Calculated properties

HSE06@PBE gives cotunnite-type BaH2 a theoretical VBM–CBM gap of 3.8 eV.
DFT (PBEsol) gives Na3I2Cl [No. 15] a theoretical VBM–CBM gap of 3.6 eV.
r2SCAN+D3(BJ) gives a two-dimensional crystal of BiSbTe3 [No. 10] (1 layer) a theoretical VBM–CBM gap of 1.0 eV.
Experimentally, PbSe0.5Te0.5 (alloy, Fm-3m) has a band gap of 0.3 eV (300 K, optical gap). DFT (r2SCAN) predicts that Pb2TeSe [No. 123] has a theoretical VBM–CBM gap of 0.4 eV.
DFT (LDA) predicts that NbSn2Se6 [No. 12] has a theoretical VBM–CBM gap of 0.0 eV.
HSEsol predicts that a two-dimensional crystal of Mo3WS8 has a theoretical VBM–CBM gap of 2.2 eV.
When GaS (P63/mmc) is measured, the band gap is 2.59 eV (hexagonal, indirect). PBE0@PBE predicts that β-GaS [P63/mmc] has a theoretical VBM–CBM gap of 3.0 eV.
Experiment gives bulk Ag (phase not stated) a band gap of 0 eV (a metal, no gap). DFT (LDA) gives the (0001) surface plane of hcp Ag (7.2 Å film) a theoretical VBM–CBM gap of 0.0 eV.
DFT (PBEsol) predicts that La2SeO6 [No. 15] has a theoretical VBM–CBM gap of 3.3 eV.
HSE06@PBE predicts that the (11-20) surface of CuPt-ordered GaAlAs2 [R3m] (10.1 Å film) has a theoretical VBM–CBM gap of 1.4 eV.
DFT (LDA) gives the (010) surface of Os2P2NCl [Pc] (5.6 Å film) (remark: doubtful: the gap is so narrow that the bands may be crossed or inverted) a theoretical VBM–CBM gap of 0.1 eV.
HSE06@PBE predicts that the (001) surface plane of GeSiN2O [No. 4] (9.6 Å film) has a theoretical VBM–CBM gap of 4.1 eV.
hybrid DFT (HSE06) gives the (001) surface plane of TiGe2O6 [No. 15] (10.5 Å film) a theoretical VBM–CBM gap of 4.4 eV.
DFT (r2SCAN) gives Pb5S3Se2 [No. 166] a theoretical VBM–CBM gap of 0.7 eV.
DFT (PBEsol) gives the (010) surface plane of La2FeO2S2 [No. 12] (5.8 Å film) a theoretical VBM–CBM gap of 0.2 eV.
As measured, CaF2 (Fm-3m) has a band gap of 12.5 eV. HSE06@PBE gives CaF2 [Pnma] a theoretical VBM–CBM gap of 9.6 eV.